Calculated properties

compound	symmetry	case	theory	remark	result	measured
GaAl3P4	Pmm2	under -0.75% of biaxial strain in the (100) plane ({110} on the underlying cubic axes)	EV93	-	absorption edge at α = 10 μm⁻¹ 3.499 eV; reflectance at 589 nm 26.39 %; n(589 nm) 3.113; extinction coefficient at 589 nm 0.001; n(193 nm) 1.308; extinction coefficient at 193 nm 3.226	-
WRhPt intermetallic	No. 44	-	GGA-PBEsol	-	average volume per atom 14.5 Å^3/atom	-
Zr$_{2}$AuAg intermetallic	No. 139	(100)-oriented surface, 6.3 Å thick layer	r²SCAN+SOC	doubtful: it includes the strain energy of another functional's geometry	E$_{surf}$ 1.48 J/m2	-
Co$_{2}$PtNi$_{9}$ intermetallic	No. 164	-	MACE-MPA-0 (machine-learned potential)	-	average volume per atom 11.4 Å^3/atom	-
GeSSe	-	As at the Se position in a sheet, doped with 8.33% arsenic	r2SCAN meta-GGA	doubtful	E$_{vac}$ − E$_{F}$ 4.43 eV	-
WAl12	Im-3	-	HISS	doubtful	DOS near E$_{F}$ (about ±0.4 eV) 0.240 states/eV per atom	-
KMo$_{2}$O$_{2}$Cl$_{7}$	No. 15	Se at the Cl position (site 4 of 4), substitution level 1/14	HSE06 hybrid DFT	-	computed largest spacing between adjacent energy levels near the Fermi level 2.445 eV; computed HOMO-LUMO gap 2.445 eV; total spin magnetic moment of the cell 3 Bohr magnetons; highest spin moment of any atom 0.466 Bohr magnetons	-
AgCuS	Cmcm	-	r2SCAN meta-GGA	-	computed largest spacing between adjacent energy levels near the Fermi level 0.406 eV; computed HOMO-LUMO gap 0.406 eV	AgCuS (room-temperature orthorhombic (beta), Cmc21): band gap = 0.9 eV (optical diffuse reflectance)
corundum-type In$_{2}$S$_{3}$	-	Bi at the In position, substitution level 1/16	HSE06 hybrid DFT	-	computed largest spacing between adjacent energy levels near the Fermi level 1.324 eV; computed HOMO-LUMO gap 1.324 eV	undoped In2S3 (β, I41/amd): band gap = 2.1 eV (indirect)
Zr2InN	Cmcm	(001) surface, 9.2 Å film	r²SCAN+SOC	-	E$_{vac}$ − E$_{F}$ 3.45 eV	-
cubic perovskite SrNiO$_{3}$	-	Mg at the Ni position, substitution level 1/8	HSE06 hybrid DFT	doubtful	DOS near E$_{F}$ (about ±0.4 eV) 0.292 states/eV per atom; spin polarization P close to the Fermi level 23.20 %; total spin magnetic moment of the cell 1.84 Bohr magnetons; highest spin moment of any atom 1.099 Bohr magnetons	-
YTaCo$_{4}$B$_{4}$ (yttrium tantalum cobalt boride)	No. 123	neutral vacant B site (4-fold site), 40-atom supercell, referenced to the pure elements	mBEEF	doubtful: it includes the strain energy of another functional's geometry	formation energy E$_{f}$ 2.35 eV	-